Calculated properties

tetragonal Ba$_2$ZrS$_4$ [I4/mmm, No. 139], on the r2SCAN+rVV10 structure | r2SCAN+rVV10 with independent particles and HSE06's gap, where absorption reaches 1 per μm (remark: by direct transitions alone, 0.31 eV above the indirect gap) | calculated optical (excitonic) gap 1.67 eV
matlockite-type SrClF [P4/nmm] | MS2 | C33 75.9 GPa | C44 28.8 GPa | C66 30.9 GPa [lab value: C33 = 76.8 GPa (ultrasonic and Brillouin scattering), C44 = 28.7 GPa (ultrasonic and Brillouin scattering), C66 = 31.5 GPa (ultrasonic and Brillouin scattering)]
trigonal Pt$_2$Al$_3$ [P$\bar{3}$m1, No. 164] | revPBE | a-axis length 4.259 Å | c lattice constant 5.254 Å [lab value: a = 4.209 Å (hexagonal)]
lacunar spinel GaNb$_4$S$_8$ | rVV10 | V/N 19.9 A^3/atom [lab value: volume = 19.14 Å³/atom (293 K, diffraction)]
ilmenite MgTiO$_3$ | vdW-DF2 | heat of formation -3.32 eV/atom [lab value: formation enthalpy = -1570 kJ/mol (298 K, Kubaschewski's thermochemical tables)]
NaCl-type LiH | vdW-DF3-opt2 | V/N 7.9 A^3/atom [lab value: volume = 8.16 Å³/atom (diffraction)]
alpha-SrSiO$_3$ | r2SCAN+D4 | a-axis length 12.301 Å | cell length b 7.126 Å | c lattice constant 10.874 Å | unit-cell angle β 111.57 degrees [lab value: a = 12.305, b = 7.129, c = 10.861 Å (single crystal, single-crystal diffraction, on the paper's own axes)]
wurtzite BeO, on the r2SCAN structure | an optimally tuned hybrid | calculated minimum direct band gap 11.45 eV [lab value: band gap = 10.4 eV]
dolerophanite (Cu$_2$O(SO$_4$)) | HSEsol | calculated VBM–CBM gap 3.37 eV
La4Ni3O10 [Cmce] | r2SCAN+U | spin contribution to the Ni magnetic moment 1.43 μB
orthorhombic BaNiF$_4$ [Cmc2$_1$, No. 36] | revPBE | clamped-ion dielectric permittivity ε(∞) 2.86
normal spinel ZnFe$_2$O$_4$ | r2SCAN+D4 (remark: with HSE06's ε∞) | maximum phonon frequency at Γ with the non-analytical term correction 643 cm^-1
pyrite-type OsS$_2$, on the r2SCAN structure | CAM-B3LYP | calculated VBM–CBM gap 3.43 eV [lab value: optical gap = 2.0 eV (298 K)]
tetragonal Pt$_2$Si | LAK | V/N 15.9 A^3/atom [lab value: volume = 15.49 Å³/atom (diffraction)]
cubic Laves phase ScCo$_2$ | r2SCAN+rVV10 | crystal cohesive energy 5.01 eV/atom
CsCl-type YAu | HSE06, corrected for spin-orbit coupling | heat of formation -0.90 eV/atom
wurtzite AlN [P63mc] | vdW-DF3-opt2 | isotropic shear modulus 123 GPa | orientation-averaged Young's modulus 305 GPa | ν (polycrystalline) 0.244 | C11 383 GPa | C12 132 GPa | C13 100 GPa [lab value: shear modulus = 135 GPa (isotropic average of measured elastic constants), Young's modulus = 310 GPa (ceramic, 99.8% purity), Poisson's ratio = 0.25 (ceramic, 298 K), C11 = 410 GPa (wurtzite, 300 K), C12 = 140 GPa, C13 = 99 GPa (wurtzite, 298 K)]
monoclinic CaCuP$_2$O$_7$ [P2$_1$/c, No. 14] | revPBE+D3 | V/N 11.8 A^3/atom [lab value: volume = 11.77 Å³/atom (diffraction)]
fluorite-type BaF$_2$ | rVV10 | B$_0$ 62 GPa [lab value: bulk modulus = 58.06 GPa (298 K, ultrasonic)]
L12 FeNi3 [Pm-3m] | optB86b-vdW | spin contribution to the Fe magnetic moment 2.88 μB | spin contribution to the Ni magnetic moment 0.67 μB [lab value: ordered moment = 3.1 μB (single crystal, for Fe, 300 K, atomically ordered, neutron scattering), ordered moment = 0.62 μB (Cu3Au type, for Ni, ordered state)]
cubic perovskite KMnF$_3$ [Pm$\bar{3}$m, No. 221] | rev-vdW-DF2 | isotropic shear modulus 29.0 GPa | orientation-averaged Young's modulus 76.0 GPa | ν (polycrystalline) 0.310 | C11 117 GPa | C12 41.7 GPa | C13 41.7 GPa [lab value: shear modulus = 30.96 GPa (cubic perovskite, 298 K, Hill average of single-crystal elastic constants, ultrasonic pulse), Poisson's ratio = 0.294 (cubic perovskite, 298 K, Hill average of single-crystal elastic constants, ultrasonic pulse), C11 = 114.6 GPa (cubic, single crystal, Brillouin scattering), C12 = 40.5 GPa (perovskite, single crystal, 298 K, Brillouin light scattering)]
catangasite (Ca$_3$Ga$_3$TaSi$_2$O$_{14}$) | r2SCAN+D4 | B$_0$ 115 GPa
3C-SiC | PET-OMAD, harmonic, on a structure that the potential relaxed and DFT didn't | TO(Γ) frequency 782 cm^-1 [lab value: zone-centre TO phonon = 794 cm⁻¹ (zincblende, 298 K)]
perovskite BaZrS$_3$, on the r2SCAN+rVV10 structure | QSGW | calculated VBM–CBM gap 2.35 eV [lab value: band gap = 1.81 eV (distorted perovskite, ceramic, 300 K, photoluminescence)]